Computed values

formula; symmetry; system; functional; remark; ionization energy [eV]; experiment
AcHO2; P21, #4; (100) facet, 4.2-Å-thick slab; rMGGAC; -; 4.71; -
LiH2N; -; Ni substituting for Li in a sheet, 8.33% Ni; DFT-PBEsol; doubtful; 2.79; -
LaInOSe2; Aem2, #39; (110) facet, 5.3-Å-thick slab; DFT-PBEsol; -; 5.30; -
Ba2CrO3F; P4/nmm, #129; (100) facet, 7.9-Å-thick slab; HISS; -; 4.23; -
K4OBr2; I4/mmm, #139; (100) facet, 12.8-Å-thick slab; DFT-PBEsol; -; 2.60; -
In2Al2PSb3; Cm, #8; (010) facet, 10.9-Å-thick slab; DFT-PBEsol; -; 4.90; -
Al2BP3; Imm2, #44; (100) facet, 7.2-Å-thick slab; DFT-r2SCAN; -; 5.77; -
K2PdF4; C2/m, #12; (110) facet, 10.0-Å-thick slab; DFT-PBEsol; -; 4.62; -
Sb6S4Te5; C2/m, #12; nanosheet, 1L; rev-vdW-DF2; -; 5.52; -
ThOHCl; R-3m, #166; nanosheet, 1L; HSE06+D3(BJ); -; 8.76; -
Cd2HgS3; Cmc21, #36; (010) facet, 7.2-Å-thick slab; vdW-DF2; -; 6.03; -
TiO2; Pnma, #62; (001) facet, 13.6-Å-thick slab; DFT-PBEsol; -; 6.65; TiO2 (P42/mnm): ionisation energy 7.36 eV (single crystal, (001) face, photoelectron spectroscopy)
InGa4AsSb4; R3m, #160; (11-20) facet, 8.6-Å-thick slab; BEEF-vdW; -; 4.86; -
RbScO2; I-42d, #122; (110) facet, 6.3-Å-thick slab; DFT-r2SCAN; -; 4.46; -
BaTeSe2; C2/c, #15; (001) facet, 7.2-Å-thick slab; DFT-r2SCAN; -; 4.69; -
Hf2ZrS2Se4; C2/m; sheet, 1 layer; r2SCAN+D3(BJ); -; 6.09; -